Within rSCAN, KRuO3 in R-3m (remark: doubtful: it includes the strain energy of another functional's geometry) is found to have a formation energy of -1.4 eV per atom.

A neutral Se vacancy (site 2 of 4) in a sheet of InGa3Se4 (32-atom cell) was studied in HISS, where its computed maximum bandgap in the neighbourhood of the Fermi energy equals 1.635 eV and its computed gap between the highest occupied and lowest unoccupied levels equals 1.635 eV.

Within r2SCAN+SOC, Sr2IrN2(001) surface in I4/mmm (d_slab = 18.6 Å) is found to have an E_vac − EF of 1.5 eV.

Within PBEsol, CoS2Cl2 in C2/m is found to have a directional harmonic mean hole mass ⟨1/mh*⟩⁻¹ of 0.898 m_0.

Ti substituting for Zr in ZrPdGe in Pnma (6.25% Ti) was studied in r2SCAN, where its a equals 6.693 angstrom, its lattice constant b equals 3.955 angstrom, its c-axis lattice parameter equals 7.724 angstrom, its average bond length at the dopant site (15 nearest neighbors) equals 3.078 angstrom and its volume change per atom equals -0.571 %.

Within HSE06, Hf substituting for Lu in Lu2Si2O7 in C2/m (1/6 substitution) is found to have a computed maximum bandgap in the neighbourhood of the Fermi energy of 5.315 eV, a computed gap between the highest occupied and lowest unoccupied levels of 0.932 eV and a net magnetic moment of the simulation cell (spin only) of 1 μ_B. Measurements on undoped Lu2Si2O7 (C2/m) find an optical gap of 7.15 eV (10 K, exciton peak in synchrotron VUV luminescence excitation).

Within vdW-DF-C09, the (10-10) surface of AgCuF6 in R-3 (4.5 Å film) is found to have an ionisation energy of 8.7 eV.

Within SOGGA, Mg3ScRu2Ir2Zn4 in Cm is found to have a DOS within ~0.4 eV of EF of 0.534 states/eV per atom.

HgGa4Sb4Te(11-20) surface in R3m (d_slab = 6.5 Å) was studied in r2SCAN, where its computed direct gap Eg,dir equals 0.784 eV.

ThSiSe in I4/mmm was studied in HSE06 (remark: doubtful), where its DOS within ~0.4 eV of EF equals 0.114 states/eV per atom.

A neutral Se monovacancy (site 1 of 5) in a sheet of InGa5TeSe5 (supercell size: 36 atoms) was studied in r2SCAN+rVV10 (remark: doubtful), where its electron affinity χ equals 4.6 eV.

Within HSE06, the (11-20) surface of Mo3Ru5 in P-6m2 (6.8 Å film) is found to have an E_vac − EF of 4.2 eV.

Within LDA, the (100) surface of Au4Ag3Sn2 in C2/m (17.5 Å film) (remark: doubtful: it includes the strain energy of another functional's geometry) is found to have a surface energy σ of 1.2 J/m².

PdS2 in Pnnm was studied in r2SCAN, where its DOS within ~0.4 eV of EF equals 0.535 states/eV per atom.

Zr substituting for V in corundum-type V2O3 in R-3c (1 in 16) was studied in r2SCAN, where its substitution energy equals -2.1 eV.

Within optB88-vdW, PbFCl-type YOCl (remark: doubtful: it includes the strain energy of another functional's geometry) is found to have a formation energy of -3.5 eV per atom. In experiments on YOCl (P4/nmm), the formation enthalpy is -1005 kJ/mol (powder, 298 K, solution calorimetry in 4 N HCl).

Co substituting for Fe in YFe2Ge2 in I4/mmm (1 in 10) was studied in r2SCAN, where its DOS within ~0.4 eV of EF equals 0.678 states/eV per atom, its spin polarization near EF equals -33.00 %, its net magnetic moment of the simulation cell (spin only) equals 21.1 μ_B and its maximum spin magnetic moment on a single atom equals 2.424 μ_B.

Within PBEsol, MgPt2In in I4/mmm is found to have a computed energy gap of 0.0 eV.

The (11-20) surface of HCoOCl in P63mc (8.2 Å film) was studied in HISS, where its magnetization M equals 0.8 Bohr magnetons per atom.

Pd5Ni(101) surface in P4/mmm (d_slab = 7.9 Å) was studied in HSE06, where its computed energy gap equals 0.0 eV.

Within r2SCAN+rVV10, scheelite-type LuVO4 is found to have a computed maximum bandgap in the neighbourhood of the Fermi energy of 2.934 eV and a computed gap between the highest occupied and lowest unoccupied levels of 2.934 eV. Experimentally, LuVO4 (I41/amd) has a band gap of 3.8 eV (single crystal).

ordered YAs0.75Sb0.25 in Cmmm was studied in HSE06, where its DOS within ~0.4 eV of EF equals 0.073 states/eV per atom.

Zr3S in Cmcm was studied in HSEsol, where its DOS within ~0.4 eV of EF equals 0.463 states/eV per atom.

Within PET-OMat-S (machine-learned potential), a neutral Fe monovacancy (site 1 of 6) in Fe14ZnGe in Cmmm (32-atom host supercell, chemical potentials taken from the elemental phases) is found to have a ΔEf of 2.1 eV.